{"formula": "Pd₅InAs", "sg": "P4/mmm", "case": "(001) plane strained biaxially by -1%", "xc": "DFT-PBE", "lattice constant a [Å]": 4.011, "lattice constant c [Å]": 7.156, "density [g/cm³]": 10.41, "mean distance to the nearest neighbour [Å]": 2.603, "shortest distance from As to its first shell of neighbours [Å]": 2.510, "longest distance from As to its first shell of neighbours [Å]": 2.510, "experimental value": "unstrained Pd5InAs (P4/mmm): a = 3.987, c = 6.985 Å (powder XRD)"}
{"formula": "ordered In₀.₅Al₀.₅P", "sg": "P3m1", "xc": "DFT-PBEsol", "density [g/cm³]": 3.707, "mean distance to the nearest neighbour [Å]": 2.421, "lattice constant a [Å]": 4.000, "lattice constant c [Å]": 19.76, "mean distance from the P site to its 4 nearest neighbours [Å]": 2.458}
{"formula": "Pb₃Si₃N₈", "sg": "R3", "xc": "HSE06@PBE", "calculated smallest direct gap [eV]": 1.410}
{"formula": "Si₃CGe₂", "sg": "P3m1", "case": "(10-10) plane strained biaxially by -0.5%", "xc": "DFT-PBEsol", "volume [Å³/atom]": 17}
{"formula": "ordered AlP₀.₂₅As₀.₇₅", "sg": "Pmm2", "case": "(001) plane strained biaxially by -2.4%", "xc": "DFT-PBEsol", "electron effective mass [m_e]": 0.30}
{"formula": "B2 NiMn", "sg": "Pm-3m", "case": "under uniaxial strain of -4.5% in the [111] direction", "xc": "MACE-MPA-0 (machine-learned potential)", "volume [Å³/atom]": 12, "experimental value": "unstrained NiMn (Pm-3m): volume 13.23 Å³/atom (diffraction)"}
{"formula": "ordered Ge₀.₅Sn₀.₅Se₂", "case": "2D slab", "xc": "DFT-PBE", "remark": "doubtful: the gap is so narrow that the bands may be inverted", "hole mass (harmonic mean over directions) [m_e]": 0.364}
{"formula": "cubic lead(II) titanate", "case": "Pmmm initial structure", "xc": "DFT (LDA)", "volume [Å³/atom]": 12, "experimental value": "PbTiO3 (P4mm): volume 12.63 Å³/atom (diffraction)"}